Computed values

GaAl2As3 (C222) by GGA-PBEsol → volume 22.9 Å³/atom
BiYO₃ (R3̄, rhombohedral) by DD-r²SCANH → computed lowest direct band-gap energy E_dir 4.462 eV; vs measured: BiYO3 (defective fluorite-type cubic, Fm-3m): smallest direct gap 3.6 eV (film, spectroscopic ellipsometry and optical transmission)
Sn₃HgPb₂S₆ (P3̄1m, trigonal) by r²SCAN → ΔE_f -0.38 eV/atom
tetragonal copper nitroprusside (FeCuC₅N₆O), -1.2% biaxial strain in the (001) plane by PBEsol+DMFT → computed bandgap energy 1.95 eV